N12 predicts that ordered Mg0.2Hg0.8S0.2Te0.8 (space group I-4m2) ((001) biaxial strain, ε = +0.75%) has an average volume per atom of 33.0 A^3/atom.
PET-OMAD-S (machine-learned potential) predicts that ZrScN (space group P-6m2) (remark: without LO-TO splitting) has a highest Γ-point phonon frequency of 583 1/cm.
HSE06+D3(BJ) predicts that SnHf2S2Se4 (space group P3m1) (uniaxial strain ∥ [11-20]: -2%) has a lowest zone-center optical phonon frequency (negative if imaginary) of 22.36 1/cm.
HSE06 hybrid DFT predicts that Sc3LaS4 (space group Pm-3m) has an average DOS within approximately ±0.2 eV of the Fermi level of 0.469 states/eV per atom.
DFT-LDA predicts that MoPtS2Te2 (space group P3m1) has a magnetization M of 0.07 μ_B/atom.
TPSS gives RuZr2 (space group P-3m1) (remark: doubtful: it includes the strain energy of another functional's geometry) a ΔE_f of -0.30 eV atom⁻¹.
r2SCANh predicts that MoBiN3 (space group Pmc21) has a calculated band-gap energy of 1.70 eV.
HISS gives RhPtFeGe (space group F-43m) an average DOS within approximately ±0.2 eV of the Fermi level of 0.651 states/eV per atom, a degree of spin polarisation around E_F of -50.90 % and a largest single-site spin moment (m_max) of 3.618 μB.
PET-MAD-S 1.6 (machine-learned potential) gives Mg2SnHg3Se3Te3 (space group Cm) (on the lattice of Mg2ZnHg3Se3Te3) a lowest zone-center optical phonon frequency (negative if imaginary) of 17.87 1/cm.
r2SCAN meta-GGA gives infinite-layer CuSrO2 ([100] axis strained by +2.25%, remaining dimensions unchanged) an avg. NN distance r_NN of 2.127 Å, a minimum first-shell coordination distance d_min of Cu of 1.953 Å and a maximum first-shell Cu–neighbour separation r_max of 1.997 Å.
GGA-PBEsol gives Sn2Tl2S3 (space group C2/m) a ΔE_f of -0.42 eV atom⁻¹.
r2SCAN meta-GGA gives ScPd2Zn (space group P4/mmm) a ΔE_f of -0.74 eV atom⁻¹.
Experiment gives BiSeI (Pnma) a volume of 32.34 Å³/atom (293 K, diffraction). HSE06+D3 predicts that BiSeI (space group P63mc) has an average volume per atom of 35.3 A^3/atom.
PET-MAD-S 1.6 (machine-learned potential) predicts that GaAl3As4 (space group P3m1) has an average volume per atom of 22.9 A^3/atom.
r2SCAN meta-GGA predicts that SrGeNb2O8 (space group C2/m) has a directionally averaged hole effective mass (harmonic mean) of 1.557 m_e.
SevenNet-0 (machine-learned potential) gives ordered Mg0.75Cd0.25O (space group P-43m) a bulk modulus B of 109 GPa.